Computed values

HSE06@PBE run on Mg2SSe [P4/mmm, #123], (110) slab, 13.3 Å film finished: EA = 2.78 eV
LDA run on ZnSiPAs [R3m, #160], Bi dopant on a Zn site (Bi_Zn), 1 in 7 (remark: doubtful: it includes the strain energy of another functional's geometry) finished: substitution energy = 2.11 eV
vdW-DF-cx run on rutile-type CrO2 (remark: doubtful: it includes the strain energy of another functional's geometry) finished: formation energy = -2.14 eV atom⁻¹; vs experimental value: formation enthalpy = -599 kJ/mol (298 K, thermochemical tables)
WC run on Al2CTe [R3m, #160], (11-20) slab, 5.4 Å film finished: IP = 4.23 eV
LDA run on beta-Ge3N4 [P63/m], (0001) surface, 7.7 Å film (remark: doubtful: it includes the strain energy of another functional's geometry) finished: surface energy per unit area = 2.39 J/m2
PBE+D3(BJ) run on SnMoS2Se2 [Pm, #6], two-dimensional crystal, 1 layer finished: cleaving energy = 0.50 J/m2
vdW-DF-C09 run on In2GaAs3 [Cc, #9], (010) slab, 12.6 Å film finished: calculated energy band gap = 0.75 eV
PBEsol run on orthorhombic ZnGeN2 [Pna21], (100) surface, 13.6 Å film finished: surface energy per unit area = 1.77 J/m2